formula	space group	case	method	remark	result	lab value
HfTiS2Se2	-	nanosheet, biaxial in-plane strain ε = -1.6%	HSE03	-	VBM depth below vacuum 5.8 eV	-
tetragonal SnO2 (tin(IV) oxide)	P4_2/nmc, #137	-	CHGNet 0.3.0+D3(BJ) (machine-learned potential)	-	mean atomic volume 12 Å3/atom	SnO2 (P42/mnm): volume 11.91 Å³/atom (diffraction)
cubic Sr2ZrFeO6	Fm-3m, #225	-	PBE	-	electronic DOS in a window of about ±0.2 eV centered on the Fermi energy 0.370 states/eV per atom; spin polarisation near the Fermi level -99.99 %; highest spin moment of any atom 1.682 μ_B	-
ZnSc2O4 spinel	-	-	PBE	-	bulk elastic modulus 148 GPa	-
rhombohedral Co2Ni3Si10	R-3m, #166	-1.6% equibiaxial strain in (0001)	PBEsol	-	a-axis lattice constant 3.713 Å; unit-cell parameter c 46.92 Å; crystal density 5.110 g/cm³; mean distance to the closest neighbouring atom 2.272 Å; shortest Ni nearest-neighbour distance 2.274 Å; d_max from Ni to its first coordination shell 2.408 Å	-
tetragonal InVO4 (indium orthovanadate)	I4_1/a, #88	in the YVO4 lattice	HSE06	-	calculated lowest direct band-gap energy E_dir 3.172 eV	-
LiFeN	P63mc	+0.75% uniaxial strain along [0001]	PBEsol	without LO-TO splitting	highest-frequency Γ mode without LO–TO splitting 749 1/cm	-
galena (lead monosulfide)	Fm-3m, #225	uniaxial strain ε = +0.8% along [001]	PW91	-	electron band mass 0.15 m0	unstrained PbS (halite, Fm-3m): electron mass 0.16 m_e
trigonal GaB2N2P	P3m1, #156	under an applied pressure of 15 GPa	PBEsol	-	directionally averaged hole effective mass (harmonic mean) 0.368 m0	-
Cr2WMoN4	P3m1	-	PET-OMat-S (machine-learned potential)	-	ΔEf -0.5 eV atom⁻¹	-
monoclinic HfMoO5	Pm, #6	-1.5% equibiaxial strain in (001)	PW91	doubtful	electron band mass 0.64 m0	-
monoclinic Ta4Co7Ni	C2/m, #12	-	PBEsol	-	mean atomic volume 12 Å3/atom	-
orthorhombic SnPb3Ge4	Pmm2, #25	-	MACE-MPA-0 (machine-learned potential)	-	mean atomic volume 31 Å3/atom	-
2H-AgGaO2	P63/mmc	-	HSEsol	-	calculated lowest direct band-gap energy E_dir 3.466 eV	AgGaO2 (Pna21): band gap 2.19 eV (powder)
hcp Cu	P63/mmc	started as hcp	GFN1-xTB (tight binding)	-	mean atomic volume 14 Å3/atom	Cu (Fm-3m): volume 11.81 Å³/atom (diffraction)
trigonal ScAlN2	P3m1, #156	in the InAlN2 lattice	PBE	-	calculated lowest direct band-gap energy E_dir 2.919 eV	-